Computed values

Au$_{2}$Cu (space group I4/mmm); r2SCAN; V/N 15.6 Å³/atom
LiTl3Zr3S8 (space group R-3m); r2SCAN; V/N 24.4 Å³/atom
Bi$_{2}$PtCa$_{3}$ (space group Pnma); r2SCAN+rVV10; V/N 28.6 Å³/atom
MgZn10In (space group Pmmm); r2SCAN; V/N 16.5 Å³/atom
SiO$_{2}$ (space group C2/c); r2SCAN; V/N 17.9 Å³/atom; vs experimental value: volume 17.22 Å³/atom (diffraction)
SnZnTi (space group Cmmm); r2SCAN; V/N 17.6 Å³/atom
Mo$_{6}$TaTi (space group P4/mmm); r2SCAN; V/N 15.8 Å³/atom
kanonaite (AlMnSiO$_{5}$); r2SCAN+U; V/N 11.5 Å³/atom
Al$_{3}$CrCa$_{2}$ (space group P6$_{3}$/mmc); r2SCAN; V/N 21.4 Å³/atom
Hf$_{4}$BC$_{2}$ (space group Cmcm); r2SCAN; V/N 14.3 Å³/atom
Sc4Hf4Zr (space group C2/m); r2SCAN; V/N 23.3 Å³/atom
PtIrRhZr (space group Pmmm); r2SCAN; V/N 15.6 Å³/atom